Simulation summary

Task: estimate the r2SCANh result for Ge(SeO₃)₂ (P2₁/c, no. 14).
Answer: volume 14.1 Å³/atom

Q: What does strained cells' stresses (r2SCAN+rVV10) give for BaY₂Te₄ (Pnma, no. 62)?
A: The longitudinal modulus, as AMSET was given it is 74 GPa.

Q: What does r2SCAN+U give for CdNi₂O₄ (I4₁/amd, no. 141)?
A: The free path beyond which half of the heat is carried at 300 K by the Boltzmann equation in r2SCAN+U is 36.7 nm and the share of the heat-carrying phonons' scattering that is by four-phonon collisions in r2SCAN+U at 300 K is 3.5 %.

Task: estimate the r2SCAN+rVV10 result for olivine-type Mg₂SnSe₄ (121).
Answer: surface energy 0.52 J/m2

Task: estimate the strained cells' stresses (r2SCAN+rVV10) result for molybdenum sulfide selenide (P-3m1, no. 164).
Answer: longitudinal modulus, as AMSET was given it 90 GPa

Task: estimate the r2SCAN+rVV10 result for Ba₃SbBO₃ (P6₃/mmc, no. 194).
Answer: density 5.04 g/cm³, energy above competing phases -47 meV/atom and cohesive energy 5.61 eV/atom

Task: estimate the an optimally tuned hybrid (PBE-based) result for TlMgPO₄·6H₂O (Pmn2₁, no. 31).
Answer: tuned share of exact exchange at short range 33.1 % and spread of the Wannier function that it's tuned on 2.77 Å²

Task: estimate the r2SCAN result for Mn₂Pd₅Au₅ (31-3) (C2/m, no. 12).
Answer: surface energy 1.24 J/m2

Q: What does r2SCAN give for Ho₃AsS₂ (Immm, no. 71) (remark: 4f levels left out)?
A: The calculated band gap is 0.00 eV.

Task: estimate the r2SCAN result for Zr₄RuPd (P4/mcc, no. 124).
Answer: magnetic moment 0.00 μB/atom

Task: estimate the r2SCAN result for CaMgAl (Cmcm, no. 63).
Answer: magnetic moment 0.00 μB/atom

Q: What does a calculation of effective masses (r2SCAN on HSE06's structure, without spin-orbit coupling) give for lithium tetracyanoborate (P-43m, no. 215)?
A: The density-of-states mass of the electrons is 8.84 mₑ, the density-of-states mass of the holes is 20.62 mₑ, the mean hole mass is 7.02 mₑ, the electrons' least distance to the next band, among the states near their edge is 0.00 eV, the electron mass in the lightest direction is 3.37 mₑ and the electron mass in the heaviest direction is 3.37 mₑ.

Task: estimate the HSEsol result for Tl₅NdS₄ (C2/m, no. 12) (remark: 4f levels left out).
Answer: calculated band gap 0.96 eV

Task: estimate the Meep, on r2SCAN result for Y₂Au₂Sn (P4₂/mnm, no. 136).
Answer: contrast of the mask's dense lines 95.6 % and mask's difference in best focus between two pitches 8.0 nm

Q: What does HSE06 give for Al₂SbP (P-4m2, no. 115)?
A: The calculated least direct gap is 1.24 eV, the calculated band gap with spin-orbit coupling is 1.07 eV, the density is 3.49 g/cm³ and the energy above competing phases is 77 meV/atom.

Task: estimate the phonons alone in r2SCAN, at 300 K result for Sc₃Mg₂Tc (P-3m1, no. 164) (spin-orbit: if heavy).
Answer: phonon-limited resistivity at 300 K 44.52 μΩ cm and mean free path of electrons at 300 K in r2SCAN, with any correction for spin-orbit coupling 4.8 nm

Q: What does r2SCAN+rVV10 give for CaHgSn (P6₃mc, no. 186)?
A: The plasma frequency along a is 1.80 eV, the plasma frequency along b is 1.80 eV, the plasma frequency along c is 1.12 eV and the highest plasma frequency of any direction is 1.80 eV.

Q: What does r2SCAN give for Ti3Au (Cmcm)?
A: The shear modulus is 48 GPa and the Young's modulus is 128 GPa.

Q: What does r2SCAN give for Sn4As3 (R-3m)?
A: The phonon-limited resistivity at 300 K along the best direction in r2SCAN is 19.08 μΩ cm, the ratio of the highest to the lowest resistivity by direction in r2SCAN is 2.06, the phonon-limited resistivity at 77 K by Ziman's formula in r2SCAN is 4.41 μΩ cm, the rise of the phonon-limited resistivity with temperature at 300 K in r2SCAN is 0.349 % per K, the Drude lifetime of the electrons at 300 K in r2SCAN is 8.6 fs and the plasma energy in r2SCAN is 4.98 eV.

Q: What does r2SCAN+U give for Zn₂V₄O₉ (P-1, no. 2)?
A: The shear modulus is 80 GPa and the Young's modulus is 213 GPa.

Task: estimate the HSEsol result for SrZrP₂ (R-3m, no. 166).
Answer: density 4.48 g/cm³ and energy above competing phases 6 meV/atom

Q: What does HSE06 give for palladium(II) sulfate (P4₂/m, no. 84)?
A: The lattice thermal conductivity in its best direction at 300 K by the Boltzmann equation in HSE06 is 13.86 W/(m K).

Q: What does r2SCAN give for the (103) surface of ErCoC (P42/mmc)?
A: The surface energy is 2.21 J/m2.

Task: estimate the r2SCAN result for geikielite (magnesium metatitanate).
Answer: lattice thermal conductivity in its best direction at 300 K by the Boltzmann equation in r2SCAN 12.30 W/(m K)

Task: estimate the strained cells' levels (r2SCAN, without spin-orbit coupling) result for LaGaSe₂ (Pm, no. 6).
Answer: electrons' deformation potential 2.1 eV

Task: estimate the B3LYP result for PbZr₂O₆ (P-31m, no. 162).
Answer: calculated band gap 2.95 eV

Task: estimate the r2SCAN result for magnesium tantalate (111) (Pbcn, no. 60).
Answer: surface energy 1.36 J/m2

In experiments on LiVO3 (C2/c), the density is 3.005 g/cm³ (single crystal, Archimedes).
Q: What does r2SCAN+U give for monoclinic LiVO3 (C2/c)?
A: The density is 3.03 g/cm³ and the energy above competing phases is -2 meV/atom.

Q: What does r2SCAN, for the best-conducting or the mean polarisation give for Pd2GaTe (P21/c)?
A: The energy of the lowest plasmon for the best-conducting or the mean polarisation is 15.66 eV.

Q: What does TASK give for CdAsP (Pna21)?
A: The calculated excess of the least direct gap over the band gap in TASK is 0.06 eV.

Task: estimate the Boltzmann equation in the hybrid HSE06 result for Ca₃Sn₂N₂ (I4/mmm, no. 139) (remark: without scattering by electrons; metallic, and in good metals electrons carry most of the heat; the lattice part leaves out scattering by electrons, so may be too high).
Answer: ratio of the best direction's lattice thermal conductivity to the worst's at 300 K by the Boltzmann equation in HSE06 1.41, lattice thermal conductivity in HSE06 at 300 K in the worst direction 2.90 W/(m K) and mean lattice thermal conductivity at 300 K by the Boltzmann equation in HSE06 3.69 W/(m K)

In experiments on CrNbO4 (alloy, P42/mnm), the shear modulus is 100 GPa and the Young's modulus is 253 GPa.
Q: What does r2SCAN+U give for chromium niobate (C2/m, no. 12)?
A: The shear modulus is 73 GPa and the Young's modulus is 192 GPa.